Computed values

HSE gives Zn2Pb4MgTe7 (Imm2) a calculated smallest direct gap of 1.298 eV.

GGA-PBEsol gives Mg2SnCdTe4 (I-4) a calculated smallest direct gap of 1.542 eV.

rSCAN gives K2PdS2 (Pbam) a calculated smallest direct gap of 1.749 eV.

GGA-PBEsol predicts that Al4InPSb4 (I-4) (at 1 GPa) has a calculated smallest direct gap of 1.445 eV.

B3LYP gives Ga3PAsSb (P3m1) a calculated smallest direct gap of 0.618 eV.

revTPSS predicts that WMoZrO8 (Cm) (at 3 GPa) has a calculated smallest direct gap of 3.220 eV.

HSE predicts that TaPb2YO6 (I4/m) (at 6 GPa) has a calculated smallest direct gap of 3.228 eV.

HSE gives cubic perovskite KTO (+0.5% (110) biaxial strain) a calculated smallest direct gap of 4.111 eV, an energy relative to the unstrained cell of 0.740 meV/atom and a mean in-plane stress, positive in tension of 2.119 GPa. Experimentally, unstrained KTaO3 (Pm-3m) has a smallest direct gap of 4.35 eV (single crystal, spectroscopic ellipsometry).

GGA-PBEsol predicts that Hg2Cd3S5 (Imm2) (+1.5% biaxial strain in (001), no Poisson relaxation) has a calculated smallest direct gap of 0.238 eV.

PBEsol+D3 predicts that AsS2 (C2/m) (uniaxial strain ε = +2% along [010]) has a calculated smallest direct gap of 1.485 eV.

PBEsol+D3(BJ) predicts that K4Cs2I5Br (Amm2) (+5.4% [001]/[010] shear strain) has a calculated smallest direct gap of 3.644 eV.

PBE0 predicts that ZnCd3S2Te2 (Pm) has a calculated smallest direct gap of 1.726 eV.

GW (G₀W₀@PBEsol) gives C4HN5 (P21/c) a calculated smallest direct gap of 6.600 eV.

r2SCAN+rVV10 predicts that Ge4SeTe3 (Pm) (uniaxial strain ε = +0.8% along [100]) has a calculated smallest direct gap of 0.515 eV.

HSE06@PBE gives MgC2 (I4/mmm) a calculated smallest direct gap of 4.689 eV.

HSE06+D3 gives beta-acetonitrile (MeCN) (at 2 GPa) a calculated smallest direct gap of 8.073 eV and a hole mass (harmonic mean over directions) of 1.546 m_e.

rev-vdW-DF2 gives C12H12Cl4N2Pt (P-1) a calculated smallest direct gap of 0.888 eV.

SCAN+rVV10 predicts that CuSc3SiS7 (P63) (+3.38% [1-100]/[11-20] shear strain) has a calculated smallest direct gap of 1.895 eV.

HSE predicts that NaRb2SbO4 (I-4) has a calculated smallest direct gap of 4.439 eV.

SCAN0 gives HMgOF (Pmn21) a calculated smallest direct gap of 8.118 eV.

HSE06+D3 gives rhombohedral bismuth telluride (+2.4% strain along the [0001] axis, no transverse cell relaxation) a calculated smallest direct gap of 0.987 eV, a hole mass (harmonic mean over directions) of 0.283 m_e, an energy relative to the unstrained cell of 1.670 meV/atom and a uniaxial stress, positive in tension of 0.499 GPa. When unstrained Bi2Te3 (R-3m) is measured, the smallest direct gap is 0.18 eV and the hole mass is 0.21 m_e (300 K).

HSE predicts that silver aluminium selenide (AgAlSe2) (P-4m2) (-3% (001) biaxial strain) has a calculated smallest direct gap of 1.933 eV, a median energy of the optical transitions of 6.728 eV, an energy relative to the unstrained cell of 9.895 meV/atom and a mean in-plane stress, positive in tension of -2.222 GPa. Experiment gives unstrained AgAlSe2 (chalcopyrite, I-42d) a band gap of 2.55 eV.

rev-vdW-DF2 predicts that MoS3 (Pnma) (-1.2% biaxial strain in the (001) plane) has a calculated smallest direct gap of 0.853 eV.

PBEsol0 gives SnGaBa2P (P21/m) a calculated smallest direct gap of 1.243 eV.

r2SCANh predicts that SiSn (P3m1) has a calculated smallest direct gap of 0.945 eV.

r²SCAN gives corundum-type indium(III) sulfide (uniaxial strain ε = -0.75% along [0001]) a calculated smallest direct gap of 1.262 eV. Experimentally, unstrained In2S3 (β, I41/amd) has a smallest direct gap of 2.0 eV (300 K, optical).

evGW@r2SCAN gives Ag6AsPS8 (Pm) (on the lattice of Ag6AsPSe8) a calculated smallest direct gap of 1.946 eV.

TASK gives In2SeS (Cm) a calculated smallest direct gap of 2.305 eV.

HSE06+D3(BJ) predicts that VNb3O10 (Pm) has a calculated smallest direct gap of 3.308 eV.

HSE06+D3 gives GeH3BCl5NSi (P21/m) (at 1 GPa) a calculated smallest direct gap of 6.454 eV.

TASK predicts that AlBP2 (R3m) (lattice parameters set to AlBAs2 values) has a calculated smallest direct gap of 1.674 eV.

DD-RSH-CAM predicts that YPb2SbO6 (Fm-3m) has a calculated smallest direct gap of 4.436 eV and a median energy of the optical transitions of 8.149 eV.